- Ba24Si7O36(PO4) (space group I-4m2): r2SCAN0 theoretical VBM–CBM gap 0.00 eV
- Ba2CdTe3 (space group Pnma): DFT-HSE06 theoretical VBM–CBM gap 2.16 eV
- Ca2P2S6 (space group C2/m): DFT-HSE06 theoretical VBM–CBM gap 3.73 eV
- CePt2In6Pb (space group I4/mmm): r2SCAN+rVV10 theoretical VBM–CBM gap 0.00 eV
- MgCN2 (space group I-42d): DFT-HSE06 theoretical VBM–CBM gap 5.52 eV
- LaPtO3 (space group P21/c): DFT-HSE06 theoretical VBM–CBM gap 2.52 eV
- HfTiInN (space group P-3m1): DFT-HSE06 theoretical VBM–CBM gap 0.00 eV
- olivine-type Mg2SnSe4: DD-RSH-CAM with spin-orbit coupling theoretical VBM–CBM gap 2.69 eV
- LiI (space group P63mc): r2SCAN+rVV10 theoretical VBM–CBM gap 5.03 eV [observed: LiI (P63mc): optical gap = 6.12 eV (film, exciton spectrum)]
- stillwellite-type LaGeBO5 (space group P31): TASK theoretical VBM–CBM gap 5.90 eV
- Al2GeTe (space group P-4m2): evGW0 theoretical VBM–CBM gap 1.31 eV
- Sb3AsTe6 (space group P21/m): HSE06+D3 theoretical VBM–CBM gap 0.32 eV
- LuBiO4 (space group P4/nbm): DFT-HSE06 theoretical VBM–CBM gap 2.33 eV
- BaTm2ZnO5 (space group Pnma): DD-RSH-CAM (remark: 4f levels left out) theoretical VBM–CBM gap 6.07 eV
- orthorhombic BiSbSe3 (space group Pnma): DFT-HSE06 theoretical VBM–CBM gap 1.33 eV
- CsScO2 (space group Fd-3m): DD-r2SCANH with spin-orbit coupling theoretical VBM–CBM gap 6.03 eV
- ordered Mg0.125Cd0.875Te (space group F-43m): DD-RSH-CAM with spin-orbit coupling theoretical VBM–CBM gap 1.90 eV
- CdSe (space group P3221): G0W0 with spin-orbit coupling theoretical VBM–CBM gap 1.31 eV [observed: CdSe (phase not stated): band gap = 1.74 eV (bulk material)]
- K2Sn2S3 (space group P21/c): DFT-HSE06 theoretical VBM–CBM gap 2.36 eV
- ZnNiO2 (space group R-3m): DFT-HSE06 theoretical VBM–CBM gap 3.31 eV
- Hg7Cd24NbTe32 (space group Cm): DFT-HSE06 theoretical VBM–CBM gap 0.00 eV
- La12Ni23Rh36Cu (space group P-6m2): DFT-r2SCAN theoretical VBM–CBM gap 0.00 eV
- HgSb2O6 (space group P-31m): an optimally tuned hybrid with spin-orbit coupling theoretical VBM–CBM gap 2.63 eV
- ZrSnSe4 (space group P-3m1): r2SCAN+rVV10 theoretical VBM–CBM gap 0.63 eV
- SbSiTe3 (space group R-3): r2SCAN+D4 theoretical VBM–CBM gap 0.77 eV [observed: band gap = 0.6 eV (powder, optical absorption edge)]
- ordered HgTe0.25Se0.75 (space group Pmm2): HSE06+D3 theoretical VBM–CBM gap 0.00 eV
- GaGeSe (space group R-3m): DFT-HSE06 theoretical VBM–CBM gap 1.08 eV
- BaZnF4 (space group Cmc21): r2SCAN+rVV10 theoretical VBM–CBM gap 5.38 eV
- ordered ZnTe0.25Se0.75 (space group Pmm2): G0W0 with spin-orbit coupling theoretical VBM–CBM gap 2.19 eV
- 2H-WSe2 (space group P63/mmc): vdW-DF-cx theoretical VBM–CBM gap 0.92 eV [observed: band gap = 1.2 eV (indirect)]
- Mg16Sn16BiAs16P15 (space group C2): HSEsol theoretical VBM–CBM gap 1.51 eV
- La2(CN2)3 (space group C2/c): DFT-HSE06 theoretical VBM–CBM gap 3.96 eV